Crystal  Symmetry  Case  Method  Remark  Theoretical smallest direct gap [eV]  measured
ScAlN2  R-3m  on the lattice of InAlN2  GW (G0W0@PBE)  -  3.849  -
ordered W0.5Mo0.5O3  No. 65  -  WC  doubtful: the gap is so narrow that the bands may be crossed or inverted  0.032  -
ordered AlP0.2As0.8  No. 82  -  GGA-PBEsol  -  1.772  -
Hg6SSe2Te3  No. 156  -  B3LYP  doubtful: the k-mesh, or the interpolation on it, may be too coarse  0.444  -
ordered TlGaS0.5Se1.5  -  two-dimensional structure  r²SCAN  -  1.287  -
ordered AlP0.5As0.5  No. 115  -  PW91  -  1.464  -
calcium magnesium antimonide (CaMg2Sb2)  No. 164  +2.4% uniaxial strain along [1-100]  GGA-PBEsol  -  1.201  -
indium aluminum antimonide (In2AlSb3)  No. 119  -  HSE06@PBE  -  0.835  -
cristobalite-like boron phosphate  -  -0.5% uniaxial strain along [100]  GW (G0W0@PBEsol)  -  10.88  -
ordered GeS1.75Se0.25  No. 160  on the lattice of Sn4S7Se  HSEsol  doubtful: the step to a band edge, which was taken from another method's bands, may not hold here  0.665  -
wurtzite GaAs  P63mc  -  PBE0  -  1.660  GaAs (zincblende, F-43m): band gap 1.43 eV
wurtzite GaP  P63mc  +3% biaxial strain in the (0001) plane, other dimensions held  GGA-PBE  -  0.873  GaP (wurtzite, P63mc): band gap 2.13 eV (nanostructure, 4 K)